compound, space group, case, observed, functional, remark, result
monoclinic Sc5In2N7, "C2/m, #12", -, -, r2SCAN, -, a 14.06 Å; cell parameter along the b axis 3.231 Å; unit-cell parameter c 7.857 Å; mass density 5.542 g cm⁻³; mean nearest-neighbour (NN) spacing 2.251 Å; conventional-cell β 111.9 degrees
monoclinic Hf4AgCu, "C2/m, #12", uniaxially strained by -3% along [001], -, MACE-MPA-0 (machine-learned potential), -, "strain energy Es 7.520 meV atom⁻¹; σ (uniaxial, tension positive) -4.041 GPa"
rhombohedral Sb2MnFeO6, "R3, #146", uniaxially strained by +1% along [0001], -, PBEsol, -, "near-Fermi-level density of states (DOS, window half-width ≈ 0.2 eV) 0.337 states/eV per atom; spin polarization P close to the Fermi level -100 %; maximum local spin moment 3.633 μB; strain energy Es 0.176 meV atom⁻¹; σ (uniaxial, tension positive) 0.833 GPa"
MoAlB MAB phase, -, -, -, PBEsol, -, "near-Fermi-level density of states (DOS, window half-width ≈ 0.2 eV) 0.239 states/eV per atom"
In2O3, Pbcn, +1.5% biaxial strain in the (001) plane, "unstrained In2O3 (cubic bixbyite, Ia-3): band gap 2.9 eV", PBE, -, calculated band-gap energy 0.6 eV
orthorhombic TaNbAsP, "Imm2, #44", applied [001]–[010] shear of +6.75%, -, rev-vdW-DF2, -, strain energy Es 25.32 meV atom⁻¹; shear stress τ 7.316 GPa
rhombohedral magnesium silicon nitride, "R3m, #160", -, "MgSiN2 (wurtzite-derived orthorhombic, Pna21): highest zone-centre phonon 1026 cm⁻¹ (powder, Raman)", PET-OMat-S (machine-learned potential), without LO-TO splitting, ω_max(Γ) 1019 cm⁻¹
cubic cobalt monoaluminide, "P2_13, #198", -, "CoAl (Pm-3m): band gap 0 eV (metallic, no gap)", r2SCAN, doubtful: so small a gap may close between the k-points, calculated band-gap energy 0.1 eV
wurtzite GaN, P63mc, -1.5% biaxial strain in the (11-20) plane, -, Tersoff (force field), -, lowest Γ-point phonon frequency excluding acoustic modes (imaginary reported as negative) 149.7 cm⁻¹
tetragonal ZnPb3O4, "P4mm, #99", cell parameters taken from ZnSn3O4, -, PBE+D3(BJ), doubtful, hole conductivity effective mass (directional harmonic mean) 0.916 m_0
rhombohedral Mg3ZnO4, "R-3m, #166", -, -, PBEsol, -, a 2.992 Å; unit-cell parameter c 29.22 Å; mass density 4.449 g cm⁻³; mean nearest-neighbour (NN) spacing 2.106 Å; shortest interatomic distance involving Zn 2.137 Å
monoclinic ZrNbMo2N4, "P2/m, #10", "(001) biaxial strain, ε∥ = +1.5%, ε⊥ = 0", -, r2SCAN, -, "near-Fermi-level density of states (DOS, window half-width ≈ 0.2 eV) 0.330 states/eV per atom; strain energy Es 10.24 meV atom⁻¹; mean in-plane stress σ∥ (positive = tensile) 9.718 GPa"
monoclinic SbBN2, "C2/m, #12", +2.4% equibiaxial strain in (100), -, rVV10, -, mean atomic volume 15 Å^3/atom
ScNbSe3, R-3, -, -, PET-OMAD-S (machine-learned potential), -, ΔHf -1.2 eV/atom
PbCuH4, P4/mmm, on the lattice of PbCdH4, -, AM05, -, "near-Fermi-level density of states (DOS, window half-width ≈ 0.2 eV) 0.309 states/eV per atom"
1T-HfSe2, P-3m1, -, "band gap 1.13 eV (CdI2 type, indirect, optical absorption)", r²SCAN+rVV10, -, calculated band-gap energy 0.8 eV